## B2 LiHg, uniaxial [110] strain of +1.5%
rVV10 results
volume: 19.1 Å³ per atom
measured: unstrained LiHg (Pm-3m): volume = 17.76 Å³/atom (diffraction)

## Pt3NiGe2Si2 [Pm], (010) plane strained biaxially by +0.8%
vdW-DF-cx results
density of states within about 0.2 eV of the Fermi level: 0.293 states/eV per atom
energy relative to the unstrained cell: 0.884 meV/atom
mean in-plane stress, positive in tension: 1.131 GPa

## TlAlPAs [Pmm2]
GGA-PBEsol results
remark: without LO-TO splitting
top optical phonon: 400 cm⁻¹

## rock-salt SnP [Fm-3m], +4.5% uniaxial strain along [001]
GGA-PBEsol results
remark: without LO-TO splitting
top optical phonon: 167 cm⁻¹

## CsLaP2O7 [P4/mmm]
SevenNet-l3i5 (machine-learned potential) results
energy of formation: -2.07 eV per atom

## NaLaZr2O6 [P4/mmm], at 12 GPa
PBE0 results
calculated smallest direct gap: 5.710 eV

## MnCoAs [Pmm2]
MACE-MPA-0 (machine-learned potential) results
volume: 13.1 Å³ per atom

## BiGaTe2H2 [Pmm2]
GGA-PBE results
density of states within about 0.2 eV of the Fermi level: 0.277 states/eV per atom

## SnSb2Te4, 2D sheet
r²SCAN results
mean electron mass: 0.09 electron masses

## NbSiC2 [P63mc], external pressure of 4 GPa
GGA-PBE results
density of states at the Fermi level: 0.442 states/eV per atom

## ZrSnS4, 2D sheet, in the unit cell of ZrSnSe4
r²SCAN results
electron affinity: 6.37 eV

## ZrNbSe4 [P-3m1]
PBE+D3(BJ) results
density: 6.197 g/cm³
mean distance to the nearest neighbour: 2.641 Å
lattice constant a: 3.579 Å
lattice constant c: 12.08 Å
mean distance from the Nb site to its 6 nearest neighbours: 2.622 Å

## TaP [I41md], uniaxial [100] strain of -2.4%
r²SCAN results
energy relative to the unstrained cell: 8.033 meV/atom
uniaxial stress, positive in tension: -6.821 GPa

## Pb2ZrTiO6 [Amm2], uniaxial [100] strain of +1%
GGA-PBEsol results
volume: 13.5 Å³ per atom

## ZrTe2O8, sheet, on the lattice of ZrMo2O8
RPBE results
ionization potential: 8.42 eV

## SnGe [F-43m]
rev-vdW-DF2 results
volume: 30.4 Å³ per atom

## BaSnO2 [P4mm], (001) plane strained biaxially by -2.25%
r²SCAN results
calculated smallest direct gap: 1.658 eV

## TaHfSi [P3212]
PET-OMat-S (machine-learned potential) results
shear modulus (Hill average): 73.15 GPa
Young's modulus (Hill average): 189.4 GPa
elastic constant C11: 247.0 GPa
elastic constant C12: 97.51 GPa
elastic constant C13: 100.2 GPa
elastic constant C33: 300.2 GPa

## GePb5 [I-4m2], external pressure of 1 GPa
GGA-PBEsol results
density of states within about 0.2 eV of the Fermi level: 0.277 states/eV per atom

## In4BrClI2 [Cm], external pressure of 1.5 GPa
GGA-PBEsol results
volume: 30.2 Å³ per atom

## cubic perovskite PbZrO3
r²SCAN results
calculated band gap: 2.82 eV

## Ag2CuSn [Pmm2]
TPSS results
density of states within about 0.2 eV of the Fermi level: 0.268 states/eV per atom

## Mn3GaN [Pm-3m]
GGA-PBEsol results
lattice constant a: 3.724 Å
density: 7.990 g/cm³
mean distance to the nearest neighbour: 2.016 Å
measured: a = 3.898 Å (diffraction)

## Sc2Ge2Te5 [P-3m1], external pressure of 6 GPa
GLLB-SC results
hole mass (harmonic mean over directions): 0.160 m_e